First-principles data

Calculations on tantalum vanadium oxide (TaVO4) (space group No. 65) (ε_biax = -0.8% in the (001) plane) with PBE yield a total DOS at the Fermi energy of 0.578 states/eV per atom, a spin polarisation in the vicinity of the Fermi level of 97.64 %, a maximum local spin moment of 1.759 Bohr magnetons, a strain energy per atom of 1.990 meV atom⁻¹ and a mean in-plane stress σ_∥ (positive = tensile) of -2.720 GPa.
With CHGNet 0.3.0 (machine-learned potential), we obtain for lanthanum titanium gallium oxide (La2TiGaO6) (space group No. 123) (under 15 GPa pressure) a cell volume per atom of 11 Å³ per atom.
With GFN1-xTB (tight binding), we obtain for HfSi3C4 (space group No. 115) an effective mass of electrons of 0.78 mₑ.
With r2SCAN+D3(BJ), we obtain for lithium copper chloride (LiCuCl2) (space group No. 166) (under 6 GPa pressure) a cell volume per atom of 15 Å³ per atom.
With PBE0@PBE, we obtain for Rb2GeSe3 (space group No. 12) (ε_biax = +3% in the (001) plane) a calculated band gap of 3.2 eV.
With PBE, we obtain for tungsten molybdenum sulfide (WMoS4) (space group No. 9) (remark: doubtful: it includes the strain energy of another functional's geometry) an E_f of -0.9 eV/atom.
With PBEsol, we obtain for Fe3TeO6 (space group No. 146) a density ρ of 5.989 g/cm^3, an average nearest-neighbor distance of 1.984 Å, a unit-cell parameter a of 5.216 Å, a cell length c of 13.81 Å and a mean distance between the iron site and the 6 closest atoms of 2.056 Å.
Calculations on a two-dimensional structure of BiSbSe2Te with PBEsol yield a calculated band gap of 0.8 eV.
With WC, we obtain for hafnium tungsten oxide (HfWO4) (space group No. 119) a density of electronic states g(E) within roughly 0.2 eV on either side of the Fermi level of 0.394 states/eV per atom.
With PBE, we obtain for lithium cobalt oxide (Li8CoO6) (space group No. 185) a unit-cell parameter a of 5.530 Å, a cell length c of 10.84 Å, a density ρ of 2.434 g/cm^3 and an average nearest-neighbor distance of 1.913 Å.
With r2SCAN+D3(BJ)-ATM, we obtain for barium zirconium telluride (Ba3Zr2Te7) (space group No. 139) a density of electronic states g(E) within roughly 0.4 eV on either side of the Fermi level of 0.138 states/eV per atom.
Calculations on barium lithium selenide (BaLi2Se2) (space group No. 139) with PBE yield an elastic stiffness coefficient c33 of 67.26 GPa, an elastic stiffness coefficient c44 of 16.65 GPa, a ν (Hill average) of 0.259, a longitudinal sound velocity v_l (polycrystalline) of 3.871 km/s, a shear sound speed (polycrystalline) of 2.207 km/s and a θ_D from elastic constants of 255.7 K.
With PBEsol, we obtain for yttrium scandium aluminum nitride (YSc2AlN4) (space group No. 8) a unit-cell parameter a of 10.51 Å, a unit-cell edge length b of 3.158 Å, a cell length c of 5.558 Å, a density ρ of 4.767 g/cm^3, an average nearest-neighbor distance of 2.159 Å and a β (conventional cell) of 98.71 deg.
Experiment gives unstrained Ge2SSe (alloy, Pnma) a smallest direct gap of 1.38 eV (polarised absorption and photoreflectance). Calculations on Ge2SSe (space group No. 31) (ε_biax = +2.4% in the (010) plane) with GW (G0W0 from PBE) yield a calculated minimum direct band gap of 1.558 eV.
Calculations on barium lead zirconium oxide (BaPbZr2O6) (space group No. 25) (ε_biax = +3% in the (001) plane) with PBE+SOC (remark: doubtful) yield an effective mass of electrons of 0.82 mₑ.
Calculations on demicheleite-(Br) (bismuth sulfide bromide) (under uniaxial strain of +2.25% in the [010] direction, other dimensions fixed) with PBE+D3(BJ) (remark: doubtful) yield a hole effective mass (harmonic mean over directions) of 0.802 mₑ.
With PBE+U, we obtain for barium indium nickel oxide (Ba2InNiO5) (space group No. 69) a unit-cell parameter a of 7.947 Å, a unit-cell edge length b of 7.997 Å and a cell length c of 18.14 Å.
With MACE-MPA-0+D3(BJ) (machine-learned potential), we obtain for rock-salt scandium mononitride (space group No. 225) (+3% strain applied along the [001] axis) a strain energy per atom of 11.04 meV atom⁻¹ and a uniaxial stress σ (positive in tension) of 9.988 GPa.
With r2SCAN, we obtain for cobalt platinum silicide (CoPtSi2) (space group No. 123) (remark: doubtful: it includes the strain energy of another functional's geometry) an E_f of -0.2 eV/atom.
With PBEsol, we obtain for the Y-In-Sn compound Y2InSn5 (space group No. 139) a density of electronic states g(E) within roughly 0.2 eV on either side of the Fermi level of 0.505 states/eV per atom.
With PBEsol, we obtain for Lu3Mn3Ga2Si (space group P-6) (-3% biaxial strain in the (0001) plane, other dimensions held) a calculated band gap of 0.0 eV.
Measurements on BiCrO3 (monoclinic distorted perovskite, C2/c) at ambient pressure find an ordered moment of 2.55 μB (powder, for Cr, neutron diffraction). With LDA, we obtain for bismuth chromite (BiCrO3) (space group No. 99) (under 6 GPa pressure) a maximum local spin moment of 2.781 Bohr magnetons.
Calculations on CoZn5O6 (space group P3m1) with rigid-ion Morse (force field) yield a cell volume per atom of 12 Å³ per atom.
With LDA, we obtain for indium gallium telluride (In5Ga3Te8) (space group No. 5) (remark: doubtful: it includes the strain energy of another functional's geometry) an E_f of -0.2 eV/atom.